First-principles data

With GGA-PBE, we obtain for Mg2CdZnSe4 in Pm (remark: without LO-TO splitting) a highest zone-center phonon frequency of 280 cm⁻¹. With HSE06, we obtain for MnZnS₂ in Cm, monoclinic (-2% biaxial strain in the (010) plane) a calculated band gap of 3.29 eV. Calculations on Cu2ZnSnO4 in P-3m1 with MACE-MPA-0 (machine-learned potential) yield a shear modulus (Hill average) of 30.50 GPa, a Young's modulus (Hill average) of 83.99 GPa, an elastic constant C11 of 141.7 GPa, an elastic constant C12 of 73.71 GPa, an elastic constant C13 of 91.03 GPa and an elastic constant C33 of 293.9 GPa. Calculations on CdSn₂ZnO₄ in Pmm2, orthorhombic with PBE+D3(BJ) yield a formation energy of -1.08 eV per atom. With r²SCAN, we obtain for Cd2Ge2N3Cl3 in R3 a hole mass (harmonic mean over directions) of 0.962 m_e. With rev-vdW-DF2, we obtain for PbSi4CGe4 in R3m a lattice constant a of 3.569 Å, a lattice constant c of 56.89 Å, a density of 4.939 g/cm³, a mean distance to the nearest neighbour of 2.309 Å, a shortest distance from Pb to its first shell of neighbours of 2.479 Å and a longest distance from Pb to its first shell of neighbours of 2.479 Å. Calculations on Mo₄SSe₇ in Cm, monoclinic (-1.6% uniaxial strain along [010]) with PBE+D3(BJ) yield a hole mass (harmonic mean over directions) of 0.936 m_e, an energy relative to the unstrained cell of 3.032 meV/atom and a uniaxial stress, positive in tension of -3.073 GPa. With PET-OMat-S (machine-learned potential), we obtain for RuNiSi4 in R-3m a shear modulus (Hill average) of 31.89 GPa, a Young's modulus (Hill average) of 89.35 GPa, an elastic constant C11 of 185.2 GPa, an elastic constant C12 of 132.3 GPa, an elastic constant C13 of 124.0 GPa and an elastic constant C33 of 226.2 GPa. Calculations on CeNi₄Pb in Cmmm, orthorhombic with MACE-MPA-0 (machine-learned potential) yield a bulk modulus of 106 GPa. Calculations on spinel Co₃O₄ (at 8 GPa) with rev-vdW-DF2 yield a net magnetic moment of 0.43 μB per atom. Calculations on In₃PAs₂ in P3m1, trigonal with GGA-PBE yield a volume of 29.0 Å³ per atom. With GGA-PBE, we obtain for K2ZnZrSe4 in F-43m (remark: doubtful) a hole mass (harmonic mean over directions) of 1.217 m_e. With r²SCAN, we obtain for Nb₃Mo₃AgAl in Pmm2, orthorhombic (+1.2% uniaxial strain along [010]) a volume of 16.6 Å³ per atom. With GGA-PBE, we obtain for SnGe₃SSe₃ in R3m, rhombohedral a formation energy of -0.26 eV per atom. With LDA, we obtain for SnSiO4 in Pc (+2% biaxial strain in the (001) plane) a volume of 15.7 Å³ per atom. With GFN1-xTB (tight binding), we obtain for 15R-SiC in R3m a mean electron effective mass of 0.54 electron masses. In experiments on SiC (R3m), the electron mass is 1 m_e (15R). Calculations on TiYSc₂O₆ in R32, rhombohedral (at 15 GPa) with mBJ yield a largest spin moment on one atom of 0.865 μB. Calculations on SrAl₂SnO₆ in R32, rhombohedral with GGA-PBE yield a lowest optical phonon at the zone centre (negative if imaginary) of -213.8 cm⁻¹. Calculations on ZrO₂ in Pca2₁, orthorhombic (-1% biaxial strain in the (001) plane) with PET-OMAD-S (machine-learned potential) yield an energy relative to the unstrained cell of 3.138 meV/atom and a mean in-plane stress, positive in tension of -4.554 GPa. With GGA-PBEsol, we obtain for GeSiO₄ in C222₁, orthorhombic (+2% uniaxial strain along [001]) a calculated smallest direct gap of 4.352 eV. Calculations on HfTaC₂ in P4/mmm, tetragonal with GGA-PBEsol yield a bulk modulus of 301 GPa. Calculations on CdAl₂Se₄ in Fd3̄m, cubic with r²SCAN yield a shear modulus (Hill average) of 28.98 GPa, a Young's modulus (Hill average) of 76.64 GPa, an elastic constant C11 of 90.45 GPa, an elastic constant C12 of 62.56 GPa and an elastic constant C44 of 47.07 GPa. With PBEsol+D3, we obtain for ZnO in F-43m a shear modulus (Hill average) of 18.51 GPa, a Young's modulus (Hill average) of 53.03 GPa, an energy relative to the P42/mnm structure of -33.31 meV/atom, a Poisson's ratio (Hill average) of 0.433 and a longitudinal speed of sound in a polycrystal of 5.197 km/s. Measurements on ZnO (P63mc) find a shear modulus of 47 GPa and a longitudinal speed of sound of 6.4 km/s (300 K). Measurements on ZnO (hexagonal, P63mc) find a Poisson's ratio of 0.358 (293 K, polycrystal average from single-crystal data). Measurements on ZnO (wurtzite, P63mc) find a Young's modulus of 124 GPa (Voigt average from measured single-crystal stiffnesses). With SevenNet-l3i5+D3(BJ) (machine-learned potential), we obtain for ZnAl₂SnO₆ in P3̄m1, trigonal a volume of 11.2 Å³ per atom. Calculations on w-InN with LAK yield a calculated band gap of 0.25 eV. In the lab, it shows a band gap of 0.7 eV (photoluminescence). With PBE+D3(BJ), we obtain for PtS₂ in P3̄m1, trigonal (+3% uniaxial strain along [1-100]) a lattice constant a of 3.652 Å, a lattice constant c of 4.603 Å, a density of 8.256 g/cm³, a mean distance to the nearest neighbour of 2.394 Å, a shortest distance from Pt to its first shell of neighbours of 2.394 Å and a longest distance from Pt to its first shell of neighbours of 2.418 Å. Experimentally, unstrained PtS2 (CdI2 type, P-3m1) has a = 3.544, c = 5.029 Å. Experimentally, unstrained PtS2 (P-3m1) has a density of 7.66 g/cm³ (298 K). Calculations on damiaoite (PtIn₂) with GGA-PBEsol yield a lattice constant a of 6.373 Å, a density of 10.90 g/cm³, a mean distance to the nearest neighbour of 2.760 Å, a shortest distance from Pt to its first shell of neighbours of 2.760 Å and a longest distance from Pt to its first shell of neighbours of 2.760 Å. Experiment gives it a = 6.366 Å (cubic) and a density of 10.94 g/cm³ (damiaoite, given as specific gravity). Calculations on MgGeO3 in R-3 (on the lattice of MgSnO3) with GGA-PBE yield a shear modulus (Hill average) of 50.08 GPa, a Young's modulus (Hill average) of 122.7 GPa, an elastic constant C11 of 184.6 GPa, an elastic constant C12 of 62.91 GPa and an elastic constant C13 of 7.65 GPa. With GGA-PBEsol, we obtain for CuPt-ordered GaAlAs₂ (-1.5% uniaxial strain along [0001]) a volume of 22.8 Å³ per atom. With rev-vdW-DF2, we obtain for WNbO₄ in Cmmm, orthorhombic (+3% biaxial strain in the (001) plane) a volume of 12.1 Å³ per atom. Calculations on CsLiCrO₄ in F4̄3m, cubic (-3% biaxial strain in the (111) plane) with GGA-PBE yield a volume of 19.2 Å³ per atom. With PET-OMat-S (machine-learned potential), we obtain for LiMgPO₄ in Pnma, orthorhombic a volume of 10.3 Å³ per atom. Measurements on LiMgPO4 (Pnma) find a volume of 10.05 Å³/atom (diffraction).